Calculated properties

zinc-blende ZnS, biaxially strained by +1.6% in the (001) plane / PBEsol / bulk modulus B 76 GPa [observed: unstrained ZnS (sphalerite, F-43m): bulk modulus 77.1 GPa (298 K, adiabatic, from single-crystal constants)]
tetragonal TiRhCuAl (P4mm, #99) / MACE-MPA-0 (machine-learned potential) / bulk modulus B 153 GPa
rhombohedral NaInSe2 (R-3m, #166), 2 GPa / PBEsol / bulk modulus B 51 GPa
trigonal La2O2Se (lanthanum oxyselenide) (P-3m1, #164) / PET-OMAD-S (machine-learned potential) / bulk modulus B 73 GPa
rock-salt niobium(IV) carbide, 7.5 GPa / PBEsol / bulk modulus B 353 GPa [observed: NbC (Fm-3m) at ambient pressure: bulk modulus 300 GPa (room-temperature experiment of Brown et al. 1966)]
zinc-blende CdS (F-43m) / PBEsol / bulk modulus B 62 GPa [observed: CdS (wurtzite, P63mc): bulk modulus 62.7 GPa]
orthorhombic SrCaPd4P4 (Cmmm, #65) / PET-OMAD-S (machine-learned potential) / bulk modulus B 116 GPa
α-ZrSi (Pnma) / PBEsol / bulk modulus B 152 GPa
LaZn (Pm-3m) / PBEsol / bulk modulus B 53 GPa
fcc palladium / PBEsol / bulk modulus B 204 GPa [observed: bulk modulus 180 GPa (fcc)]
alpha-Sn (Fd-3m), at 2 GPa / PBEsol / bulk modulus B 51 GPa [observed: Sn (Fd-3m) at ambient pressure: bulk modulus 42.5 GPa (semiconducting form)]
cubic BeZn3Te4 (P-43m, #215) / PBEsol / bulk modulus B 53 GPa
trigonal MgZnO2 (P3m1, #156) / PBEsol / bulk modulus B 133 GPa
zinc-blende aluminium phosphide (F-43m, #216), biaxially strained by +1.2% in the (001) plane / PBEsol / bulk modulus B 83 GPa [observed: unstrained AlP (F-43m): bulk modulus 95 GPa]
orthorhombic ZrTa3C4 (Pmmm, #47) / PBEsol / bulk modulus B 317 GPa
tetragonal RuCoSi2 (P4/mmm, #123) / PET-OMat-S (machine-learned potential) / bulk modulus B 223 GPa
Li2AuGe (F-43m) / PBEsol / bulk modulus B 72 GPa
B2 ScCd (Pm-3m) / r²SCAN / bulk modulus B 73 GPa
InOF (R-3m) / PBEsol / bulk modulus B 161 GPa
cubic AlSb (aluminum antimonide) (F-43m, #216), 2 GPa / PBEsol / bulk modulus B 62 GPa [observed: AlSb (zincblende, F-43m) at ambient pressure: bulk modulus 57 GPa (EDXD)]
antifluorite magnesium stannide / PET-OMAD-S (machine-learned potential) / bulk modulus B 43 GPa [observed: bulk modulus 41.3 GPa (Voigt average from measured stiffnesses)]
zinc-blende GaP (F-43m), at 1 GPa / PBEsol / bulk modulus B 89 GPa [observed: GaP (zincblende, F-43m) at ambient pressure: bulk modulus 88 GPa]
hexagonal close-packed magnesium metal / PBEsol / bulk modulus B 38 GPa [observed: bulk modulus 36 GPa (polycrystal, 293 K)]
KF (Fm-3m) / PBEsol / bulk modulus B 34 GPa [observed: bulk modulus 29.3 GPa (carobbiite, static compression)]